DFT results

BiLi6KO6 [R-3m], +0.5% uniaxial strain along [1-100] by HSE06@PBE -> calculated bandgap 2.98 eV
SnCaLi [P6_3/mmc] by WC -> calculated bandgap 0.00 eV
ordered Mg0.5Zn0.5S0.5Se0.5 [Pmm2], +2% uniaxial strain along [001] by GLLB-SC -> calculated bandgap 3.55 eV
ordered Ga0.5Al0.5Sb [P3m1] by HSEsol+SOC -> calculated bandgap 0.58 eV
MoReSn2S8 [P3m1], +2.4% uniaxial strain along [11-20] by rev-vdW-DF2 -> calculated bandgap 0.00 eV
Sn4ZrS10 [P-3m1] by HSE06@PBE -> calculated bandgap 1.85 eV
HfSSe, 2D form, on the lattice of PtSSe by HSE06 hybrid DFT -> calculated bandgap 1.24 eV
V3Ta3B8 [Cm] by DFT (PBEsol) -> calculated bandgap 0.00 eV
ordered GeSe0.5Te0.5 [Cm] by DFT (PBEsol) -> calculated bandgap 0.18 eV
PtCoNi2Ge2Si2 [Pm], -0.5% biaxial strain in the (010) plane by DFT (PBE) -> calculated bandgap 0.00 eV
In2PAs [P-4m2] by HSEsol -> calculated bandgap 0.54 eV
ordered Si0.5Ge0.5 [Cm] by HSE06@PBE -> calculated bandgap 1.12 eV; vs measured: Si0.5Ge0.5 (alloy, amorphous): optical gap = 1.45 eV (film, hydrogenated a-Si,Ge:H, about 50 at.% Ge, glow discharge, Tauc plot)
ordered In0.5Ga0.5P [P3m1], +3.6% shear strain between [1-100] and [11-20] by DFT (PBEsol) -> calculated bandgap 0.49 eV; vs measured: unstrained In0.5Ga0.5P (alloy, F-43m): band gap = 1.98 eV
ordered RuGe0.5Si0.5 [P4/mmm], -1% biaxial strain in the (110) plane by revTPSS -> calculated bandgap 0.00 eV; vs measured: unstrained RuGe0.5Si0.5 (alloy, P213): band gap = 0.2 eV (electrical transport)
ordered Hg0.25Zn0.75S0.75Se0.25 [P3m1] by DFT (PBEsol) -> calculated bandgap 0.71 eV
ordered WSe0.5Te1.5 [P3m1], P3m1 order with 20% unlike pairs by DFT-LDA -> calculated bandgap 0.55 eV
Al3Ti2C4 [P6_3/mmc], on the lattice of Zr2Al3C4 by LAK -> calculated bandgap 0.00 eV
SnZnO2 [P4mm] by HSE06@PBE -> calculated bandgap 2.37 eV
W2Mo2Se7Te [Cm], +0.75% biaxial strain in the (100) plane by HSE06@PBE -> calculated bandgap 1.30 eV
ZrSiN2O [Cc] by r2SCAN meta-GGA -> calculated bandgap 3.81 eV
ordered Hf0.25Ti0.75Si [Pm], +3% biaxial strain in the (001) plane by DFT (PBEsol) -> calculated bandgap 0.00 eV
In2PSb [P-4m2] by SCAN -> calculated bandgap 0.00 eV
plumbous oxide, 2D form, +6% uniaxial strain in its plane, at right angles to a shortest lattice vector by HSE06 hybrid DFT -> calculated bandgap 3.44 eV
WGe2SiO8 [Immm], -2.4% biaxial strain in the (001) plane by DFT (PBE) -> calculated bandgap 0.00 eV